t-HfO2 by PBE → volume 11.3 Å³ per atom; vs expt.: HfO2 (P21/c): volume 11.53 Å³/atom (diffraction)
SnZrHf2S8 [P2/m] by MACE-MPA-0+D3(BJ) (machine-learned potential) → formation energy -1.37 eV per atom
Al2AsN [P4/mmm], -4.5% [100] uniaxial strain, lateral dimensions fixed by PET-MAD-S 1.6 (machine-learned potential) → energy relative to the unstrained cell 25.20 meV/atom, uniaxial stress, positive in tension -13.48 GPa
Ni by PBEsol (remark: doubtful) → density 9.351 g/cm³, mean distance to the nearest neighbour 2.452 Å, mean distance from the Ni site to its 12 nearest neighbours 2.452 Å; vs expt.: density 8.8 g/cm³
Ti2VHfO8 [Cmmm], ε_[100] = -1.6%, uniaxial by SevenNet-0 (machine-learned potential) → energy relative to the unstrained cell 2.907 meV/atom, uniaxial stress, positive in tension -5.222 GPa
tetragonal HfSrO3, under biaxial strain of -0.75% in the (001) plane by HSEsol → calculated band gap 5.71 eV; vs expt.: unstrained HfSrO3 (cubic perovskite, Pm-3m): band gap 6.1 eV
HgCdTe2 [P-4m2], ε_[100] = -2%, uniaxial by Stillinger-Weber (force field) (remark: without LO-TO splitting) → highest zone-center phonon 196 cm⁻¹
Ge5Si3 [Cm], +3% uniaxial strain along [100] by GFN1-xTB (tight binding) → volume 23.7 Å³ per atom
TaGaBa2O6 [P4/mmm], +2.4% (100) biaxial strain, out-of-plane dimension fixed by PBEsol → calculated smallest direct gap 1.817 eV
Sc2BiTiO6 [R3] by PBEsol → largest spin moment on one atom 0.295 μB
Zr2Sr2OSe5 [Amm2], 1.5 GPa by PBE → lattice constant a 6.207 Å, lattice constant b 7.129 Å, lattice constant c 11.74 Å, density 4.914 g/cm³, mean distance to the nearest neighbour 2.598 Å, shortest distance from Sr to its first shell of neighbours 3.177 Å
GeBi2Te4, free-standing 2D crystal, +2% uniaxial strain along the shortest lattice vector, other dimensions fixed by SCAN (remark: doubtful) → ionization energy 4.83 eV